Computed values

compound & space group & case & functional & remark & result & expt. \\
\hline
Sn$_{3}$Zn$_{2}$SeTe$_{4}$ & R3m, no. 160 & in the unit cell of Pb$_{3}$Zn$_{2}$SeTe$_{4}$ & DFT (LDA) & - & N(E) within ~0.2 eV of E$_{F}$ 0.126 states/eV per atom & - \\
ScInPbCl$_{6}$ & P312, no. 149 & uniaxial [0001] strain of +1.5%, laterally clamped & DFT (r2SCAN) & - & theoretical smallest direct gap 3.299 eV & - \\
PuZn$_{2}$ & P6/mmm, no. 191 & - & rev-vdW-DF2 & - & magnetic moment 1.78 μB/atom & - \\
hexagonal WC & - & uniaxially strained by -1.2% along [1-100] & DFT (LDA) & - & N(E) within ~0.2 eV of E$_{F}$ 0.146 states/eV per atom; E$_{strained}$ − E$_{unstrained}$ 2.742 meV/atom; uniaxial tensile stress (negative in compression) -7.454 GPa & - \\
AgNbO$_{3}$ & C2/m, no. 12 & - & hybrid DFT (HSE06) & - & theoretical VBM–CBM gap 3.07 eV & AgNbO3 (phase not stated): band gap = 2.7 eV \\
Sc$_{3}$BP$_{4}$ & R3m, no. 160 & in the unit cell of Al$_{3}$BP$_{4}$ & hybrid DFT (HSE06) & - & theoretical smallest direct gap 1.590 eV & - \\
Ti$_{3}$SnO$_{8}$ & P2, no. 3 & uniaxially strained by +0.75% along [100] & GFN1-xTB (tight binding) & - & theoretical smallest direct gap 1.992 eV & - \\
LaZn$_{2}$In & Cmcm, no. 63 & - & DFT (r2SCAN) & - & cell volume per atom 22.2 Å^3/atom & - \\
GaAl6P4As3 & R3m & - & PET-MAD-S 1.6 (machine-learned potential) & - & E$_{f}$ -0.65 eV per atom & - \\
Au$_{4}$In$_{3}$Sn$_{3}$Sb$_{2}$ & R3m, no. 160 & (0001) plane strained biaxially by +1% & DFT-PBEsol & - & cell volume per atom 24.6 Å^3/atom & - \\
Pu$_{4}$BiSb$_{3}$ & Pm-3m, no. 221 & - & v2-sregTM & - & N(E) within ~0.2 eV of E$_{F}$ 1.982 states/eV per atom; spin polarization near E$_{F}$ 96.38 %; maximum local spin moment 5.016 μ_B & - \\
alpha-O & - & -4.5% biaxial strain in (100), no Poisson relaxation & HSE06+D3(BJ) & - & maximum local spin moment 0.835 μ_B & - \\
kagome FeGe & - & - & DFT (LDA) & - & magnetic moment 0.59 μB/atom & FeGe (B20, P213): saturation moment per atom = 0.5 μB (bulk, field-saturated helimagnet) \\
CrAu$_{7}$ & P4/mmm, no. 123 & - & DFT-PBEsol & - & N(E) within ~0.2 eV of E$_{F}$ 0.322 states/eV per atom; spin polarization near E$_{F}$ -7.16 %; maximum local spin moment 3.606 μ_B & - \\
MgFe6As4 & P-6m2 & - & DFT-PBEsol & - & unit-cell parameter a 6.797 Å; lattice parameter c 3.507 Å; volumetric mass density 7.800 g cm⁻³; mean distance to the closest neighbouring atom 2.364 Å & - \\
BaRa$_{2}$Ga$_{3}$Si$_{3}$H$_{3}$ & R3, no. 146 & - & revPBE0 & - & theoretical VBM–CBM gap 1.75 eV & - \\
Ga$_{7}$AlN$_{4}$P$_{4}$ & P3m1, no. 156 & [0001]–[11-20] shear strain: +3.38% & DFT (r2SCAN) & - & E$_{strained}$ − E$_{unstrained}$ 3.147 meV/atom; σ$_{shear}$ 1.903 GPa & - \\
FeSn$_{4}$ & P4/mcc, no. 124 & - & hybrid DFT (HSE06) & - & theoretical VBM–CBM gap 0.00 eV & - \\
ZrS & P4/nmm, no. 129 & uniaxially strained by -2% along [100] & DFT (r2SCAN) & - & cell volume per atom 18.0 Å^3/atom & unstrained ZrS (P4/nmm): volume = 19.88 Å³/atom (diffraction) \\
HfPdAg & I4mm & +1% uniaxial strain along [110], other dimensions held & DFT (r2SCAN) & - & mean distance to the closest neighbouring atom 2.805 Å; distance from palladium to the closest atom in its first coordination shell 2.788 Å; maximum distance from Pd to its first-shell neighbors 3.040 Å & - \\
ZnGeP$_{2}$ & Fdd2, no. 43 & - & DFT-PBEsol & - & median ħω of optical transitions 3.889 eV & - \\
Fe$_{4}$Pd$_{3}$Ni & I4/mmm, no. 139 & - & SevenNet-l3i5 (machine-learned potential) & - & cell volume per atom 13.4 Å^3/atom & - \\
In$_{7}$P$_{5}$As$_{2}$ & I-4m2, no. 119 & (100) plane strained biaxially by +3% & DFT-PBEsol & - & E$_{strained}$ − E$_{unstrained}$ 17.32 meV/atom; avg. in-plane stress (+ = tension) 3.445 GPa & - \\
NaMnPO$_{5}$ & P-1, no. 2 & [001]–[010] shear strain: +1.5% & DFT-PBEsol & doubtful & effective mass of electrons 2.20 m0 & - \\
S & P3$_{2}$21, no. 154 & at a pressure of 0.5 GPa & HSE06+D3 & - & theoretical VBM–CBM gap 3.34 eV & S (orthorhombic, Fddd) at ambient pressure: band gap = 2.6 eV \\
Ba$_{2}$GeO$_{4}$ & P2$_{1}$/c, no. 14 & in the unit cell of Sr$_{2}$GeO$_{4}$ & DFT-PBEsol & - & effective mass of electrons 0.45 m0 & - \\
Zn$_{2}$Sn$_{2}$GeO$_{8}$ & C2/m, no. 12 & - & DFT (r2SCAN) & - & unit-cell parameter a 11.02 Å; cell length b 3.126 Å; lattice parameter c 10.36 Å; volumetric mass density 5.807 g cm⁻³; mean distance to the closest neighbouring atom 1.944 Å; lattice parameter β (conventional cell) 114.2 deg & - \\
TiAl$_{2}$ & Cmmm, no. 65 & [001]–[010] shear strain: +4.5% & v2-sregTM & - & N(E) within ~0.2 eV of E$_{F}$ 0.439 states/eV per atom & - \\
Ba$_{2}$Bi$_{2}$S$_{7}$ & Imma, no. 74 & - & DFT-PBEsol & - & E$_{f}$ -0.79 eV per atom & - \\
Au$_{2}$Bi$_{2}$O$_{2}$SSe & P4mm, no. 99 & in the unit cell of Ag$_{2}$Bi$_{2}$O$_{2}$SSe & HSE06+D3 & - & theoretical VBM–CBM gap 0.62 eV & - \\
K$_{2}$H$_{4}$CoSe$_{2}$O$_{10}$ & P-1, no. 2 & in the unit cell of K$_{2}$H$_{4}$CoS$_{2}$O$_{10}$ & hybrid DFT (HSE06) & - & theoretical VBM–CBM gap 3.91 eV & - \\
GaAl4As5 & I-4m2 & -1% uniaxial strain along [110] & hybrid DFT (HSE06) & - & theoretical VBM–CBM gap 2.00 eV & - \\